Calculations on monoclinic Y$_{6}$Au$_{2}$S [P2$_{1}$/c] with DFT-r2SCAN yield a theoretical energy gap of 0.00 eV.

Calculations on C26H32N6NiO8 [P-1] with r2SCAN+rVV10 shifted to the HSE06 gap yield a refractive index at 589 nm in a direction 4° from the b axis of 1.77, a refractive index at 16° from [001] at a wavelength of 589 nm of 1.84 and an index of refraction at 589 nm approximately perpendicular to the bc-plane of 1.87.

With DFT-r2SCAN, we obtain for tetragonal LiRh$_{4}$In$_{3}$ [I4/mmm] an EFG V$_{zz}$ (Li) of 0.00 ×10²¹ V/m², an EFG V$_{zz}$ (Rh) of 1.24 ×10²¹ V/m² and a Rh quadrupolar asymmetry parameter η$_{Q}$ of 0.42.

With DFT-r2SCAN, we obtain for monoclinic Nb$_{4}$C$_{3}$N [P2/c] an average atomic basin volume of niobium from Bader analysis of 10.9 Å^3, an average atomic basin volume of carbon from Bader analysis of 11.4 Å^3 and an average atomic basin volume of nitrogen from Bader analysis of 11.7 Å^3.

Calculations on orthorhombic NH$_{4}$MoO$_{3}$(IO$_{3}$) [Pna2$_{1}$] with r2SCAN+U yield a theoretical min. direct gap of 3.07 eV, a theoretical band-gap energy (incl. SOC) of 3.05 eV and a theoretical smallest same-k valence-to-conduction gap with SOC of 3.06 eV.

Calculations on trigonal NbVGaC [P$\bar{3}$m1] with DFT-r2SCAN yield a resistivity–mean free path product along the worst axis of 32.2 ×10⁻¹⁶ Ω m².

With r2SCAN+rVV10, we obtain for C10H9Cl2NO3 [P-1] an E$_{hull}$ of 439 meV per atom, a cohesive energy of the solid of 4.70 eV atom⁻¹ and a calculated density of 1.66 g/cm^3.

With DFT-r2SCAN, we obtain for tetragonal Zr$_{2}$Ir$_{5}$AlB$_{2}$ [P4/mbm] a Zr 4d projected DOS at the Fermi level (states/eV per Zr atom) of 0.47, an Ir 5d projected DOS at the Fermi level (states/eV per Ir atom) of 0.28, an Al 3p projected DOS at the Fermi level (states/eV per Al atom) of 0.084 and a B 2p projected DOS at the Fermi level (states/eV per B atom) of 0.10.

With DFT-r2SCAN, we obtain for tetragonal Ce$_{5}$Ga$_{3}$ [I4/mcm] an atomic volume of 26.4 Å^3/atom. When Ce5Ga3 (I4/mcm) is measured, the volume is 26.94 Å³/atom (diffraction).

With DFT-r2SCAN, we obtain for monoclinic Ba$_{2}$NiP$_{3}$ [P2$_{1}$/c] an average atomic basin volume of barium from Bader analysis of 26.5 Å^3, an average atomic basin volume of nickel from Bader analysis of 17.0 Å^3 and an average atomic basin volume of phosphorus from Bader analysis of 24.9 Å^3.

With DFT-r2SCAN, we obtain for triclinic Fe$_{2}$Rh$_{5}$Ir$_{5}$ [P$\bar{1}$] a shortest Fe–Ir bond length of 2.66 Å, a distance between nearest iridium atoms of 2.66 Å, a shortest Rh–Ir bond length of 2.66 Å and a shortest Fe–Rh bond length of 2.67 Å.

Calculations on monoclinic BaSr(CO$_{3}$)$_{2}$ [C2/c] with DFT-r2SCAN yield a Sr quadrupolar coupling constant C$_{Q}$ (absolute value) of 15.4 MHz, a max. NQR freq. (Sr) of 2.55 MHz, an EFG V$_{zz}$ (C) of 3.04 ×10²¹ V/m² and a C quadrupolar asymmetry parameter η$_{Q}$ of 0.04.